PET-OMat-S (machine-learned potential) predicts that fluorite-type Al2Pt has a shear modulus (Hill average) of 20.03 GPa, a Young's modulus (Hill average) of 57.19 GPa, an elastic constant C11 of 151.0 GPa, an elastic constant C12 of 122.7 GPa and an elastic constant C44 of 25.27 GPa.
SevenNet-0 (machine-learned potential) predicts that RbThCuS3 [Cmcm] has a shear modulus (Hill average) of 11.95 GPa, a Young's modulus (Hill average) of 31.43 GPa, a Poisson's ratio (Hill average) of 0.315, a longitudinal speed of sound in a polycrystal of 2.992 km/s, a transverse speed of sound in a polycrystal of 1.555 km/s and an elastic Debye temperature of 173.3 K.
PBE predicts that CdS [P63mc] (on the lattice of CdSe) has a shear modulus (Hill average) of 18.01 GPa, a Young's modulus (Hill average) of 44.30 GPa, an elastic constant C11 of 53.03 GPa, an elastic constant C12 of 17.12 GPa and an elastic constant C13 of 12.23 GPa. Measurements on unstrained CdS (B4 (α-ZnS type), P63mc) find a C13 of 45.67 GPa (300 K). Measurements on unstrained CdS (P63mc) find a Young's modulus of 45 GPa and a C11 of 90.7 GPa. Measurements on unstrained CdS (hexagonal, P63mc) find a shear modulus of 15 GPa (293 K, polycrystal average from single-crystal data). Measurements on unstrained CdS (wurtzite, P63mc) find a C12 of 58.1 GPa (300 K).
r2SCAN gives wurtzite CdTe [P63mc] (started as Cmc21) a shear modulus (Hill average) of 13.64 GPa, a Young's modulus (Hill average) of 36.79 GPa, an elastic constant C11 of 59.72 GPa, an elastic constant C12 of 33.32 GPa and an elastic constant C13 of 27.06 GPa. When CdTe (F-43m) is measured, the shear modulus is 14.2 GPa and the Young's modulus is 38 GPa (polycrystal, 298 K).
PET-OMat-S+D3(BJ) (machine-learned potential) predicts that Bi3SeTe2 [P-3m1] has a shear modulus (Hill average) of 17.62 GPa, a Young's modulus (Hill average) of 46.37 GPa, an elastic constant C11 of 70.94 GPa, an elastic constant C12 of 30.42 GPa, an elastic constant C13 of 33.01 GPa and an elastic constant C33 of 48.56 GPa.
LDA gives hexagonal GaP a shear modulus (Hill average) of 55.21 GPa, a Young's modulus (Hill average) of 137.5 GPa, an elastic constant C11 of 171.2 GPa, an elastic constant C12 of 57.48 GPa and an elastic constant C13 of 38.19 GPa. Experimentally, GaP (F-43m) has a shear modulus of 56.5 GPa and a Young's modulus of 140 GPa.
CHGNet 0.3.0 (machine-learned potential) predicts that ordered Cd0.75Zn0.25Te [P-43m] has a shear modulus (Hill average) of 2.96 GPa, a Young's modulus (Hill average) of 8.62 GPa, an elastic constant C11 of 37.50 GPa, an elastic constant C12 of 32.19 GPa, an elastic constant C44 of 3.18 GPa and a Poisson's ratio (Hill average) of 0.458.
PET-OMat-S (machine-learned potential) predicts that C4Sn [R3m] has a shear modulus (Hill average) of 63.60 GPa, a Young's modulus (Hill average) of 172.5 GPa, an elastic constant C11 of 386.3 GPa, an elastic constant C12 of 82.59 GPa, an elastic constant C13 of 144.8 GPa and an elastic constant C33 of 287.2 GPa.